DFT results

crystal; symmetry; case; measured; theory; remark; result
BaB2S; P4/mmm; -; -; hybrid DFT (HSE06); -; calculated least direct gap 0.92 eV
F6Rb2Ti; P-3m1, trigonal; (0001) face; -; r2SCAN+U+rVV10; -; surface energy 0.27 J/m²
Bi2OS2; Cmcm, orthorhombic; -; -; r2SCAN+D4; -; energy of formation -0.76 eV per atom
Cu2Te4W; P-42c, tetragonal; -; -; hybrid DFT (HSE06); -; "calculated least direct gap 1.19 eV; calculated band gap with spin-orbit coupling 0.68 eV"
GeN2TeZr6; Pmmn, orthorhombic; -; -; DFT-PBEsol; -; "density 7.54 g/cm³; energy above competing phases 3 meV/atom; states at Fermi level 0.34 per eV per atom"
I6Mg4Sn2Te3; P-3m1, trigonal; -; -; r2SCAN+rVV10; -; volume 32.9 Å³ per atom
Ag2BiCa5; I4/mcm, tetragonal; -; -; DFT (r2SCAN); -; volume 30.5 Å³ per atom
CuSe2Ta; P6_3mc, hexagonal; -; -; DFT (r2SCAN); -; energy of formation -0.60 eV per atom
Rb2BeSiTe2Se2; C2/c; -; -; r2SCAN+rVV10; -; calculated band gap 2.21 eV
H2O2Zn2; Cmc2_1, orthorhombic; -; -; DFT (r2SCAN); -; energy of formation -1.02 eV per atom
Hf2N3Sc; P6_3/mmc, hexagonal; -; -; DFT (r2SCAN); -; volume 11.7 Å³ per atom
LiY8Cu3P4O8; P63mc; -; -; hybrid DFT (HSE06); -; calculated band gap 1.22 eV
Gd2HfMgO6; P2_1/m, monoclinic; -; -; hybrid DFT (HSE06); -; calculated least direct gap 6.17 eV
Mn3Pd6Pb; P4/mmm; -; -; DFT (r2SCAN); -; calculated band gap 0.00 eV
FeLi3NiO8Sc3; C2, monoclinic; -; -; r2SCAN+U; -; "shear modulus 89 GPa; Young's modulus 220 GPa"
As2Ni4Ti; P4_2/mnm, tetragonal; -; -; DFT (r2SCAN); -; "largest atomic moment 0.36 μB; magnetisation 0.11 T; size of the spin polarisation at Fermi level 5 %; lead of parallel spins over the best other order 9 meV per magnetic atom"
HfMgO3; Pna2_1, orthorhombic; -; -; DFT (r2SCAN); -; volume 11.0 Å³ per atom
Bi16HgZr15O56; P1; -; -; DFT (r2SCAN); -; density 7.34 g/cm³
Ga5V2; P4/mbm, tetragonal; (401) face; -; r2SCAN+rVV10; -; surface energy 1.83 J/m²
Zn15Ni13Al2O30(OH)2; Cm; -; -; r2SCAN+U; -; net moment 0.03 μB per atom
ZrPtGe; Pnma; (210) surface; -; the study of adsorption in HSE06+D4 (starting from r2SCAN's structures); -; "adsorption energy of H by HSE06+D4 -0.50 eV; adsorption energy of OH by HSE06+D4 -1.28 eV; adsorption energy of H less that of OH by HSE06+D4 0.78 eV"
InPt3Sn5; Imm2, orthorhombic; (010) face; -; r2SCAN+rVV10; -; surface energy 0.92 J/m²
WRe2C2; P63/mmc; -; -; DFT (r2SCAN); -; net moment 0.00 μB per atom
Mg2Si2Th; P-3m1, trigonal; -; -; DFT (r2SCAN); -; "energy above competing phases 27 meV/atom; states at Fermi level 0.00 per eV per atom"
AlZn; P4/nmm, tetragonal; (102) face; -; the study of adsorption in HSE06 (starting from r2SCAN's structures); -; adsorption energy of Cl by HSE06 -1.17 eV
Mg2O4Sn; Pnma, orthorhombic; -; -; hybrid DFT (HSE06); -; net moment 0.00 μB per atom
PaFe3; P63/mmc; -; -; DFT (r2SCAN); -; "largest atomic moment 2.26 μB; magnetisation 1.04 T; size of the spin polarisation at Fermi level 77 %; lead of parallel spins over the best other order 35 meV per magnetic atom"
TbCoO3; Pnma; -; volume 10.42 Å³/atom (diffraction); r2SCAN+U; -; volume 10.3 Å³ per atom
La4O4Se2TeZn; I-4m2, tetragonal; (105) face; -; DFT (r2SCAN); may be polar; surface energy 0.77 J/m²
UTa3; Fm-3m; -; -; r2SCAN+rVV10; -; energy of formation 0.19 eV per atom
Os3WYZr; P6_3mc, hexagonal; -; -; DFT (r2SCAN); -; "shear modulus 63 GPa; Young's modulus 172 GPa"
Rb3CuF6; P21/c; -; -; DFT (r2SCAN); -; "density 4.02 g/cm³; energy above competing phases -19 meV/atom; cohesive energy 3.69 eV/atom"